Computed values

compound & space group & system & experimental value & functional & remark & result \\
\hline
lithium tantalate & P4/mbm & - & - & DFT-PBE & doubtful: it includes the strain energy of another functional's geometry & total energy with respect to the R3c structure 90.06 meV atom⁻¹ \\
InGa$_4$AlP$_6$ & R3 & +2% biaxial (0001) strain at constant perpendicular cell length & - & DFT-PBEsol & - & E$_{strained}$ − E$_{unstrained}$ 9.984 meV atom⁻¹; average of the two in-plane principal stresses (tension taken as positive) 3.669 GPa \\
ScBN2 & Cm & on the lattice of AlBN2 & - & PBE+D3(BJ) & - & ⟨d$_{NN}$⟩ 1.671 Å; average distance from the Sc site to its first coordination shell 2.103 Å \\
Al$_2$BN$_3$ & - & 2D sheet, biaxially strained in plane by +1% & - & HSE06@PBE & - & theoretical band-gap energy 4.32 eV \\
delafossite silver indium oxide & R$\bar{3}$m & (10$\bar{1}$0)-plane biaxial strain: -3.6% & - & DFT-PBEsol & - & wavenumber of the lowest-lying optical phonon at the Brillouin zone centre (negative if imaginary) 80.36 cm-1 \\
Cs$_2$TaNbS$_6$ & Fm$\bar{3}$m & - & - & PET-MAD-S 1.6+D3(BJ) (machine-learned potential) & - & incompressibility 83 GPa \\
hexagonal barium zirconium selenide & - & - & - & DFT-PBE & without LO-TO splitting & highest-frequency Γ mode without LO–TO splitting 287 cm-1 \\
Pt$_2$NBr & P$\bar{4}$m2 & - & - & optB88-vdW & - & incompressibility 114 GPa \\
TaGe & F$\bar{4}$3m & - & - & MACE-MPA-0 (machine-learned potential) & - & mean atomic volume 24.2 A^3/atom \\
Nb$_4$CrN$_5$ & C2/m & - & - & DFT-PBE & - & density 7.830 g/cm^3; ⟨d$_{NN}$⟩ 2.134 Å; lattice parameter along the a axis 10.26 Å; lattice constant b 3.090 Å; c-axis length 7.601 Å; angle between the a and c axes of the conventional cell 119.6 ° \\
TiCoGe & P$\bar{6}$2m & - & - & DFT-r2SCAN & - & D(E) averaged from about 0.2 eV below to about 0.2 eV above E$_F$ 0.607 states/eV per atom; spin polarisation in the vicinity of the Fermi level 17.76 %; largest on-site spin moment 0.547 μB \\
tetragonal germania & - & - & bulk modulus 265 GPa (rutile type, K' fixed at 4, high-pressure X-ray diffraction) & rigid-ion Morse (force field) & - & incompressibility 281 GPa \\
Sr2HfRuO6 & I4/m & - & - & DFT-PBE & - & D(E) averaged from about 0.2 eV below to about 0.2 eV above E$_F$ 0.267 states/eV per atom; spin polarisation in the vicinity of the Fermi level -98.51 %; largest on-site spin moment 1.069 μB \\
TaMo$_3$S$_5$Se$_3$ & P3m1 & (0001)-plane biaxial strain: +1% & - & rev-vdW-DF2 & - & magnetization M 0.03 μB/atom \\
InAg$_7$O$_4$ & C2/m & - & - & SevenNet-l3i5 (machine-learned potential) & doubtful: it relaxed to a cell whose proportions differ from the given one's by over 8% & wavenumber of the lowest-lying optical phonon at the Brillouin zone centre (negative if imaginary) -34.03 cm-1 \\
Si5C4Ge & I-4m2 & - & - & DFT-PBEsol & - & mean atomic volume 11.9 A^3/atom \\
cubic potassium manganese fluoride & - & - & ordered moment 5 μB (perovskite, for Mn) & WC & - & largest on-site spin moment 4.291 μB \\
Li$_2$NbOsN$_6$ & R$\bar{3}$ & with the lattice vectors of Li$_2$NbOsO$_6$ & - & DFT-PBEsol & - & ⟨d$_{NN}$⟩ 1.942 Å; ⟨d⟩ from the N site to its 3 NNs 1.982 Å \\
ordered W$_{0.25}$Mo$_{0.75}$S$_2$ & Pmm2 & +1.5% biaxial (010) strain at constant perpendicular cell length & - & HSE06@PBE & - & theoretical band-gap energy 1.18 eV \\
HfPt$_5$ & F$\bar{4}$3m & under 10 GPa & - & DFT-PBE & - & mean atomic volume 16.2 A^3/atom \\
lanthanum scandate & P3m1 & - & LaScO3 (Pnma): band gap 6.0 eV (onset of optical conductivity) & revPBE & - & theoretical band-gap energy 3.64 eV \\
FeCo2Ni & C2/m & +3% uniaxial strain along [010] & - & DFT-PBE & - & theoretical band-gap energy 0.00 eV \\
Pb2BiNbO6 & Amm2 & -2% biaxial strain in the (010) plane & - & RPBE & doubtful: it relaxed to a cell whose proportions differ from the given one's by over 8% & theoretical band-gap energy 2.09 eV \\
ordered Ga$_{1.5}$Al$_{0.5}$O$_3$ & R3 & (0001)-plane biaxial strain: +1.6% & - & PET-OMAD-S (machine-learned potential) & - & mean atomic volume 9.6 A^3/atom \\
Zr$_3$Ge$_3$N$_8$ & R3 & - & - & DFT-PBE & - & mean atomic volume 13.8 A^3/atom \\
CdAl$_7$ & P4/mmm & - & - & PET-OMat-S (machine-learned potential) & - & mean atomic volume 17.4 A^3/atom \\
SrCaTi$_2$O$_6$ & Cmcm & (001)-plane biaxial strain: +1% & - & CHGNet 0.3.0+D3(BJ) (machine-learned potential) & - & E$_{strained}$ − E$_{unstrained}$ 1.964 meV atom⁻¹; average of the two in-plane principal stresses (tension taken as positive) 2.668 GPa \\
germanium telluride & F$\bar{4}$3m & - & GeTe (Fm-3m): volume 27.27 Å³/atom (diffraction) & DFT-PBEsol & - & mean atomic volume 36.2 A^3/atom \\
NaCrSe2 & C2/m & at 2 GPa & NaCrSe2 (R-3m) at ambient pressure: saturation moment per atom 0.75 μB (single crystal, in a saturating field, 2 K, SQUID magnetometry) & DFT-HSE06 & not the ground state & magnetization M 0.00 μB/atom \\
CdHgBr4 & P-4m2 & - & - & DFT (LDA) & - & conduction-band effective mass 0.23 m_0 \\
HfTi3O8 & Cmmm & -0.75% biaxial strain in the (010) plane & - & DFT-PBE & - & mean atomic volume 11.0 A^3/atom \\
K2ClBr & R-3m & -2% biaxial strain in the (0001) plane & - & DFT-PBEsol & - & average of the two in-plane principal stresses (tension taken as positive) -0.504 GPa \\